{"formula": "hexagonal HfC", "sg": "P6₃/mmc", "xc": "GGA-PBE", "D_calc [g cm⁻³]": 10.60, "average nearest-neighbor distance [Å]": 2.225, "unit cell dimension a [Å]": 3.855, "cell length c [Å]": 4.637, "average distance from the Hf site to its 4 nearest neighbors [Å]": 2.249, "measured": "HfC (fcc, Fm-3m): density 12.67 g/cm³"}
{"formula": "cubic BaTiO₃", "case": "-1% biaxial strain in the (001) plane", "xc": "GGA-PBE", "D_calc [g cm⁻³]": 5.977, "average nearest-neighbor distance [Å]": 2.169, "shortest center-to-vertex distance in the Ba coordination polyhedron [Å]": 2.823, "maximum first-shell bond length around barium [Å]": 2.849, "(001) out-of-plane strain [%]": 0.757, "measured": "unstrained BaTiO3 (cubic perovskite, Pm-3m): density 6 g/cm³ (approximate)"}
{"formula": "monoclinic Zr₂Si₃O₁₀", "sg": "C2", "xc": "r²SCAN", "D_calc [g cm⁻³]": 1.721, "average nearest-neighbor distance [Å]": 1.689, "unit cell dimension a [Å]": 11.40, "b-axis length [Å]": 12.70, "cell length c [Å]": 7.777, "β (conventional cell) [°]": 133.0}
{"formula": "trigonal Ni₃CoAl₆", "sg": "P3m1", "xc": "GGA-PBEsol", "D_calc [g cm⁻³]": 4.906, "average nearest-neighbor distance [Å]": 2.410, "unit cell dimension a [Å]": 3.988, "cell length c [Å]": 9.751, "average distance from the Ni site to its 11 nearest neighbors [Å]": 2.527}
{"formula": "In3Ga3Al2Sb8", "sg": "P3m1", "xc": "GGA-PBE", "D_calc [g cm⁻³]": 5.056, "average nearest-neighbor distance [Å]": 2.738, "unit cell dimension a [Å]": 4.497, "cell length c [Å]": 29.66, "average distance from the Sb site to its 4 nearest neighbors [Å]": 2.764}
{"formula": "4H-GeC", "xc": "GGA-PBEsol", "D_calc [g cm⁻³]": 5.920, "average nearest-neighbor distance [Å]": 1.974, "unit cell dimension a [Å]": 3.222, "cell length c [Å]": 10.56, "average distance from the Ge site to its 4 nearest neighbors [Å]": 1.976}
{"formula": "monoclinic ordered GaP₀.₈As₀.₂", "sg": "Cm", "xc": "r²SCAN", "D_calc [g cm⁻³]": 4.388, "average nearest-neighbor distance [Å]": 2.367, "unit cell dimension a [Å]": 12.88, "b-axis length [Å]": 3.885, "cell length c [Å]": 9.514, "β (conventional cell) [°]": 119.5}
{"formula": "Li3AsO4", "sg": "Pmn21", "xc": "GGA-PBE", "D_calc [g cm⁻³]": 3.058, "average nearest-neighbor distance [Å]": 1.817, "unit cell dimension a [Å]": 6.335, "b-axis length [Å]": 5.446, "cell length c [Å]": 5.029, "average distance from the As site to its 4 nearest neighbors [Å]": 1.727, "measured": "density 3.07 g/cm³ (orthorhombic, 288 K), a = 6.276 Å (powder X-ray diffraction, on the paper's own axes)"}
{"formula": "rhombohedral ordered Cd₀.₅Zn₀.₅Se", "sg": "R3m", "xc": "GGA-PBE", "D_calc [g cm⁻³]": 5.222, "average nearest-neighbor distance [Å]": 2.536, "unit cell dimension a [Å]": 4.215, "cell length c [Å]": 20.82, "average distance from the Se site to its 4 nearest neighbors [Å]": 2.591}
{"formula": "Cs2ZrCl3I3", "sg": "R3m", "xc": "GGA-PBEsol", "D_calc [g cm⁻³]": 4.034, "average nearest-neighbor distance [Å]": 2.903, "unit cell dimension a [Å]": 7.987, "cell length c [Å]": 18.86, "average distance from the Zr site to its 3 nearest neighbors [Å]": 2.431}
{"formula": "orthorhombic ordered Cs₀.₅Na₀.₅Cd₄P₃", "sg": "Pmmm", "xc": "GGA-PBE", "D_calc [g cm⁻³]": 4.978, "average nearest-neighbor distance [Å]": 2.804, "unit cell dimension a [Å]": 4.448, "b-axis length [Å]": 8.898, "cell length c [Å]": 10.46, "average P-site bond length (first coordination sphere) [Å]": 2.735}
{"formula": "CoNi2Cu", "sg": "P-6m2", "xc": "GGA-PBE", "D_calc [g cm⁻³]": 8.932, "average nearest-neighbor distance [Å]": 2.476, "unit cell dimension a [Å]": 2.502, "cell length c [Å]": 8.223, "average distance from the Co site to its 12 nearest neighbors [Å]": 2.485}
{"formula": "cubic Ba₂CaIrO₆", "sg": "Fm-3m", "xc": "GGA-PBEsol", "D_calc [g cm⁻³]": 6.944, "average nearest-neighbor distance [Å]": 2.159, "unit cell dimension a [Å]": 8.324, "average distance from the Ca site to its 6 nearest neighbors [Å]": 2.240, "measured": "a = 8.364 Å (298 K, diffraction)"}
{"formula": "Ge3SnSe2Te2", "sg": "Pmmm", "xc": "r²SCAN", "D_calc [g cm⁻³]": 6.033, "average nearest-neighbor distance [Å]": 2.918, "unit cell dimension a [Å]": 4.161, "b-axis length [Å]": 5.950, "cell length c [Å]": 8.335, "average distance from the Ge site to its 6 nearest neighbors [Å]": 2.940}
{"formula": "orthorhombic HfTaSi₂", "sg": "Pmmm", "xc": "GGA-PBEsol", "D_calc [g cm⁻³]": 10.67, "average nearest-neighbor distance [Å]": 2.639, "unit cell dimension a [Å]": 3.681, "b-axis length [Å]": 3.783, "cell length c [Å]": 4.646, "average distance from the Hf site to its 12 nearest neighbors [Å]": 2.866}
{"formula": "tetragonal ZrWO₅", "sg": "I4mm", "case": "at 15 GPa", "xc": "GGA-PBEsol", "D_calc [g cm⁻³]": 5.822, "average nearest-neighbor distance [Å]": 1.828, "shortest center-to-vertex distance in the O coordination polyhedron [Å]": 1.712, "maximum first-shell bond length around oxygen [Å]": 1.993, "volumetric strain [%]": -25.75}
{"formula": "orthorhombic Ta₃WO₈", "sg": "Cmmm", "xc": "r²SCAN", "D_calc [g cm⁻³]": 10.19, "average nearest-neighbor distance [Å]": 1.997, "unit cell dimension a [Å]": 7.021, "b-axis length [Å]": 7.040, "cell length c [Å]": 5.638, "average distance from the Ta site to its 6 nearest neighbors [Å]": 2.052}
{"formula": "CsCl-type MgRh", "sg": "Pm-3m", "xc": "GGA-PBE", "D_calc [g cm⁻³]": 6.934, "average nearest-neighbor distance [Å]": 2.705, "unit cell dimension a [Å]": 3.123, "average distance from the Rh site to its 8 nearest neighbors [Å]": 2.705, "measured": "a = 3.099 Å (diffraction)"}
{"formula": "CoTa2", "sg": "Fm-3m", "xc": "GGA-PBEsol", "D_calc [g cm⁻³]": 13.76, "average nearest-neighbor distance [Å]": 2.545, "unit cell dimension a [Å]": 5.878, "average distance from the Ta site to its 4 nearest neighbors [Å]": 2.545}
{"formula": "Ru2Pt2GeSi3", "sg": "Pm", "xc": "GGA-PBE", "D_calc [g cm⁻³]": 10.54, "average nearest-neighbor distance [Å]": 2.445, "unit cell dimension a [Å]": 5.646, "b-axis length [Å]": 3.233, "cell length c [Å]": 6.464, "β (conventional cell) [°]": 90.25}
{"formula": "ε-FeSi", "sg": "P2₁3", "case": "+2.4% uniaxial strain along [001]", "xc": "GGA-PBE", "D_calc [g cm⁻³]": 6.261, "average nearest-neighbor distance [Å]": 2.284, "shortest center-to-vertex distance in the Fe coordination polyhedron [Å]": 2.284, "maximum first-shell bond length around iron [Å]": 2.759, "average lateral strain [%]": -0.596, "measured": "unstrained FeSi (P213): density 6.1 g/cm³"}
{"formula": "orthorhombic ordered GeZr₀.₅Hf₀.₅O₃", "sg": "Amm2", "xc": "r²SCAN", "D_calc [g cm⁻³]": 6.079, "average nearest-neighbor distance [Å]": 1.940, "unit cell dimension a [Å]": 8.000, "b-axis length [Å]": 5.790, "cell length c [Å]": 6.027, "average distance from the Hf site to its 4 nearest neighbors [Å]": 2.012}
{"formula": "trigonal LiAuB₂C₂", "sg": "P-3m1", "xc": "GGA-PBE", "D_calc [g cm⁻³]": 6.005, "average nearest-neighbor distance [Å]": 1.889, "unit cell dimension a [Å]": 2.719, "cell length c [Å]": 10.78, "average distance from the Au site to its 18 nearest neighbors [Å]": 3.547}
{"formula": "monoclinic H₄MgO₂Cl₂", "sg": "C2/m", "xc": "r²SCAN", "D_calc [g cm⁻³]": 1.960, "average nearest-neighbor distance [Å]": 1.364, "cell length c [Å]": 3.639, "average distance from the Mg site to its 2 nearest neighbors [Å]": 2.015, "measured": "a = 7.389, b = 8.55, c = 3.649 Å (powder, on the paper's own axes)"}